- LaAgOSe in P4/nmm, under uniaxial strain of +2% in the [001] direction, other dimensions fixed: DD-RSH-CAM+SOC calculated direct gap E_g,dir 2.420 eV
- Ga4CO4 in I-4, under uniaxial strain of +1.5% in the [110] direction, other dimensions fixed: B1WC calculated direct gap E_g,dir 3.311 eV
- Cu2CdGeSTe3 in Cm: HSE06 calculated direct gap E_g,dir 0.838 eV, hole conductivity effective mass (directional harmonic mean) 0.226 m₀
- Ba5Bi2OTe in P4/mmm: SCAN0 calculated direct gap E_g,dir 1.748 eV
- indium gallium phosphide (InGa6P7) in Imm2, +1.6% (001) biaxial strain: HSE06 calculated direct gap E_g,dir 2.148 eV
- NaLiRaSnSe4 in I-4, under uniaxial strain of +3.6% in the [001] direction, other dimensions fixed: DD-PBE0 calculated direct gap E_g,dir 3.343 eV
- barium strontium calcium oxide (BaSr2CaO4) in Cmmm, -1.6% (001) biaxial strain: HSE06 calculated direct gap E_g,dir 4.260 eV
- Cd3Se2Te in Pmm2, keeping the Hg3Se2Te lattice: GW (G₀W₀@PBEsol) calculated direct gap E_g,dir 0.923 eV
- gamma-indium(II) selenide in R3m: B1WC calculated direct gap E_g,dir 1.101 eV [measured: smallest direct gap = 1.35 eV (rhombohedral)]
- radium strontium selenide (RaSr2Se3) in P-3m1, +1% (11-20) biaxial strain: M05-2X calculated direct gap E_g,dir 5.589 eV
- gold zinc aluminum telluride (AuZn2AlTe4) in I-42m: HSE06 calculated direct gap E_g,dir 1.636 eV, hole conductivity effective mass (directional harmonic mean) 0.272 m₀, G_VRH 23.12 GPa, modulus of elasticity (Hill average) 60.23 GPa, c11 70.85 GPa, c12 40.36 GPa
- Au4Se4Br3Cl in P1: HSE06 calculated direct gap E_g,dir 1.327 eV
- yttrium hafnium tantalum oxide (YHfTaO6) in P4_2nm: HSE06 calculated direct gap E_g,dir 5.168 eV
- Sc2Se2Te in Immm, +1.5% equibiaxial strain in (100), other strain components zero: TASK calculated direct gap E_g,dir 1.960 eV
- Ga4AlSb3As2 in Imm2: GW (G₀W₀@r2SCAN) calculated direct gap E_g,dir 1.101 eV
- rock-salt strontium monoxide, external pressure of 12 GPa: LDA (VWN) calculated direct gap E_g,dir 3.041 eV [measured: SrO (NaCl type, Fm-3m) at ambient pressure: smallest direct gap = 5.79 eV (single crystal, 2 K, direct gap at X point)]
- rubidium indium selenide (RbInSe) in Cmcm, uniaxial strain ∥ [010]: +2%: HSE06 (remark: doubtful: the run may have ended in a false, metastable or unconverged electronic or spin state) calculated direct gap E_g,dir 0.389 eV, E_strain 1.536 meV/atom, uniaxial normal stress (compression negative) 1.123 GPa
- magnesium cadmium zinc telluride (MgCd3Zn3Te7) in R3m: HSE06 calculated direct gap E_g,dir 1.760 eV
- Cs4Sr4AsPBi2 in I4mm: r²SCAN calculated direct gap E_g,dir 1.373 eV
- Zn3Sn2SiP6 in C2: HSE06 calculated direct gap E_g,dir 1.549 eV, hole conductivity effective mass (directional harmonic mean) 0.255 m₀
- CaPdAs2O6 in R3: HISS (remark: doubtful: the cell may not be fully relaxed) calculated direct gap E_g,dir 3.130 eV
- tungstia (WO3) in P2_1/c, sheared by +3.6% between the [001] and [010] axes: M06-SX calculated direct gap E_g,dir 3.808 eV [measured: unstrained WO3 (monoclinic, P21/c): band gap = 2.8 eV]
- CuGa3As2Te2 in P-4m2, +1% equibiaxial strain in (110), other strain components zero: HSE06 calculated direct gap E_g,dir 0.817 eV
- indium aluminum nitride (InAlN2) in Pmn2_1: HSE06 calculated direct gap E_g,dir 2.220 eV [measured: Al0.5In0.5N (alloy, wurtzite, P63mc): optical gap = 2.56 eV (film, sputtered on sapphire, degenerate n-type 10^20-10^21 cm-3, Burstein-Moss shifted)]
- GeSi7 in I-42m, +3% equibiaxial strain in (001), other strain components zero: LDA calculated direct gap E_g,dir 0.382 eV
- CdZnSe2 in Pmc21: HSE06 calculated direct gap E_g,dir 1.823 eV [measured: CdZnSe2 (alloy, F-43m): band gap = 2.1 eV (experimental value quoted from Adachi's 2009 compilation)]
- LiHfNO in P-6m2: r2SCAN50 calculated direct gap E_g,dir 5.922 eV
- hexagonal lanthanum sesquioxide, under uniaxial strain of +1.5% in the [1-100] direction, other dimensions fixed: HSE06 calculated direct gap E_g,dir 5.407 eV, E_strain 2.418 meV/atom, uniaxial normal stress (compression negative) 3.096 GPa [measured: La2O3 (C-form, Ia-3): optical gap = 5.6 eV (film, onset of strong absorption, UV absorption edge)]
- Na2LiInBr2Cl4 in P1, uniaxial strain ∥ [100]: -1.6%: HSE06 calculated direct gap E_g,dir 4.685 eV
- SrCaBr4 in Cmmm, on the lattice of SrCaCl4: LDA calculated direct gap E_g,dir 4.255 eV
- Rb2AgZrOF5 in I4mm, on the lattice of Rb2NaZrOF5: PBEsol calculated direct gap E_g,dir 3.145 eV
- iodine(I) bromide (IBr) in P2_1/c, external pressure of 4 GPa: HSE06+D3(BJ) calculated direct gap E_g,dir 2.477 eV